| crystal | space group | case | method | result | experiment |
|---|---|---|---|---|---|
| WC-type TaN (11-20) surface | - | 7.3 Å film | DFT-PBE | work function φ 4.48 eV | TaN (phase not stated): work function = 4.3 eV (film, approximate, gate metal) |
| Hf3Si3N8 | R3 | neutral N vacancy (next to 2 Si), 28-atom cell | DFT-PBE | maximum host-atom displacement 0.241 Å | - |
| Bi2 Eu1 In2 (10-10) surface | P-3m1 | 4.6 Å film | PET-OMat-S (machine-learned potential) | γ_surf 0.49 J/m2 | - |
| Ge1 N2 O1 Si1 (010) surface | Cm | 4.5 Å film | HSE03 | calculated direct band gap 1.558 eV | - |
| Ge1 Si2 | Pm | - | PET-MAD-S 1.6 (machine-learned potential) | average volume per atom 20.3 Å³/atom | - |
| Co4 Fe5 Ni1 | P4/mmm | - | PET-OMat-S (machine-learned potential) | formation energy from the elements -0.03 eV per atom | - |
| CsGaS2-mC16 | C2/c | (001) surface, 11.0 Å film | DFT-HSE06 | calculated direct band gap 3.681 eV | - |
| Ge1 S1 | - | two-dimensional (2D) nanosheet | SCAN | CBM depth below vacuum 3.33 eV | - |
| Br1 Cl1 H2 Sr2 | P4mm | - | PET-OMat-S (machine-learned potential) | enthalpy of mixing ΔH_mix from the P4/nmm end members SrHBr and SrHCl 4.436 meV per atom | - |
| Hg1 Se1 Te1 Zn1 (11-20) surface | P3m1 | 6.4 Å film | DFT (LDA) | CBM depth below vacuum 3.70 eV | - |
| hexagonal RbMgF3 | P63/mmc | neutral F vacancy (V_F) (site 2 of 2), 30-atom cell, from the pure elements | SevenNet-l3i5 (machine-learned potential) | ΔE_f 5.70 eV | - |
| Co1 Rh1 | P-6m2 | - | DFT-PBEsol | magnetization M 1.17 μ_B/atom | - |
| Co1 Fe1 Te2 | Imm2 | - | DFT-PBEsol | magnetization M 0.38 μ_B/atom | - |
| Al1 Ga2 In3 P6 | Cm | Pb-for-Ga substitution (Pb_Ga) (site 2 of 2), 1 in 6 | MACE-MPA-0+D3(BJ) (machine-learned potential) | energy of substitution 1.61 eV | - |
| ordered Ta0.5Nb0.5 (110) surface | Pm-3m | 9.3 Å film | DFT-PBEsol | work function φ 4.74 eV | - |
| scotlandite (PbSO3) | - | - | DFT-PBEsol | average volume per atom 14.5 Å³/atom | volume = 14.77 Å³/atom (diffraction) |